Task: estimate the r2SCAN+rVV10 result for Ag4 Hg3 Se9 Sn2 (P1, no. 1).
Answer: volume 26.9 Å³/atom

Task: estimate the r²SCAN result for Al1 Co2 Nd1 (R$\bar{3}$m, no. 166).
Answer: volume 16.6 Å³/atom

Task: estimate the r²SCAN result for Hf1 O6 Ti2 V1 (R3, no. 146).
Answer: volume 11.0 Å³/atom

Q: What does r²SCAN give for Na4Zn3S5 (Pnma)?
A: The volume is 19.7 Å³/atom.

Q: What does r²SCAN give for Ag3TaTe2Se2 (Cmm2)?
A: The volume is 31.7 Å³/atom.

Q: What does r2SCAN+U give for Li1 Mn1 O4 V1 (Cmcm, no. 63)?
A: The volume is 11.3 Å³/atom.
When it is measured, the volume is 11.45 Å³/atom (297 K, diffraction).

Q: What does r²SCAN give for RbY3F10 (Fm-3m)?
A: The volume is 13.9 Å³/atom.
Measurements on RbY3F10 (P63mc) find a volume of 13.91 Å³/atom (293 K, diffraction).

Task: estimate the r²SCAN result for Mn2TiN3 (P4/mmm).
Answer: volume 9.4 Å³/atom

Q: What does r2SCAN+rVV10 give for Sb3 Sc3 Zn1 Zr2 (P6$_{3}$/mcm, no. 193)?
A: The volume is 20.9 Å³/atom.

Q: What does r²SCAN give for ordered Ba$_{0.5}$Sr$_{0.5}$MgTaN$_{3}$ (P2$_{1}$/m, no. 11)?
A: The volume is 14.3 Å³/atom.

Task: estimate the HSEsol result for Ga1 Lu1 O6 Sr3 (R$\bar{3}$c, no. 167).
Answer: volume 13.6 Å³/atom

Q: What does r²SCAN give for Ni7CoOSe15 (P1)?
A: The volume is 18.0 Å³/atom.

Task: estimate the r²SCAN result for Hf5Ir2Cu3AlSn4 (P1).
Answer: volume 19.9 Å³/atom

Q: What does GGA-PBEsol give for PbHg2Sc3Hf3N5 (R3m)?
A: The volume is 14.8 Å³/atom.

Task: estimate the r²SCAN result for Tl2Nb4O11 (P21/m).
Answer: volume 16.6 Å³/atom

Q: What does r2SCAN+rVV10 give for Ag1 Cd8 Gd1 Hg22 S32 (P$\bar{4}$2m, no. 111)?
A: The volume is 25.6 Å³/atom.